Crystal & Symmetry & System & lab value & Method & Cell volume per atom [Å³ per atom] \\
\hline
trigonal Ta$_2$Ca$_4$O$_9$ & P3, #143 & - & - & DFT-r2SCAN & 13.2 \\
triclinic SnNa$_4$O$_3$ & P$\bar{1}$, #2 & - & - & DFT-r2SCAN & 17.1 \\
orthorhombic ordered Cs$_{0.5}$Rb$_{1.5}$Se & Pmc2$_1$, #26 & - & - & r2SCAN+rVV10 & 38.9 \\
NpPtGa5 & P4/mmm & - & - & DFT-r2SCAN & 18.4 \\
monoclinic Ga$_2$BaGe$_2$O$_8$ & C2/c, #15 & - & volume 15.65 Å³/atom (diffraction) & r2SCAN+rVV10 & 15.6 \\
tetragonal ScLiK$_2$P$_2$ & P$\bar{4}$m2, #115 & - & - & r2SCANh & 24.6 \\
hexagonal AlMgLa & P$\bar{6}$2m, #189 & - & - & DFT-r2SCAN & 26.9 \\
trigonal Y$_2$AgPSe$_2$ & P$\bar{3}$m1, #164 & - & - & DFT-r2SCAN & 23.8 \\
rhombohedral RhPdF$_6$ & R$\bar{3}$, #148 & - & - & DFT-r2SCAN & 12.2 \\
hexagonal IrZr$_2$Hf$_3$Sb$_3$ & P6$_3$/mcm, #193 & - & - & DFT-PBE & 21.2 \\
hexagonal Bi$_3$Mg$_3$Pm & P6$_3$/mmc, #194 & - & - & DFT-r2SCAN & 32.1 \\
tetragonal Ga$_2$LaLi$_2$ & I4/mmm, #139 & - & - & DFT-r2SCAN & 20.4 \\
tetragonal V$_2$LiF$_6$ & P4$_2$nm, #102 & - & - & PBE+U & 11.9 \\
monoclinic WNb$_2$K$_2$O$_9$ & Cm, #8 & - & - & DFT-r2SCAN & 13.4 \\
KNa2Ag2F5 & R-3m & - & - & r2SCAN+U & 14.2 \\
tetragonal FeTi$_4$GeSb$_2$ & I4/mcm, #140 & nonmagnetic calculation & - & DFT-r2SCAN & 16.6 \\
tetragonal Cu$_4$KS$_3$ & P4/mmm, #123 & - & - & HSEsol & 16.9 \\
tetragonal MgSr$_2$O$_2$Cl$_2$ & I4/mmm, #139 & - & - & r2SCAN+rVV10 & 17.7 \\
CoTeCl5F & P1 & - & - & r2SCAN+U & 26.2 \\
monoclinic cadmium tellurate (CdTeO$_4$) & P2/c, #13 & - & - & DFT-r2SCAN & 12.8 \\
LuPd2Sn & Fm-3m & - & volume 18.34 Å³/atom (diffraction) & DFT-r2SCAN & 18.5 \\
tetragonal Co$_2$OI$_2$ & I4/mmm, #139 & - & - & r2SCAN+U+rVV10 & 22.9 \\
triclinic Cl$_6$O$_8$F$_4$ & P$\bar{1}$, #2 & - & - & r2SCAN+rVV10 & 17.1 \\
hexagonal Cs$_2$TiTe$_3$O$_9$ & P6$_3$/m, #176 & - & - & DFT-r2SCAN & 20.6 \\
Mn2BeB2 & Cmmm & - & - & DFT-r2SCAN & 8.3 \\
cubic cesium bismuthide (Cs$_3$Bi) & Fm$\bar{3}$m, #225 & - & - & r2SCAN+rVV10 & 49.0 \\
monoclinic boron oxide (B$_2$O$_3$) & C2, #5 & nonmagnetic calculation & B2O3 (P3121): volume 9.05 Å³/atom (diffraction) & DFT-PBE & 28.6 \\
Rb3Mn5O12 & P-1 & - & - & DFT-r2SCAN & 13.9 \\
MgZrF6 & Fm-3m & - & - & PBE0 & 15.9 \\
triclinic ZnLi$_2$B$_2$O$_5$ & P1, #1 & - & - & DFT-HSE06 & 10.2 \\
Sc2ReO5 & I4/m & no spin & - & DFT-r2SCAN & 11.4 \\
antiperovskite InHo$_3$N & - & - & volume 21.59 Å³/atom (diffraction) & DFT-r2SCAN & 21.6 \\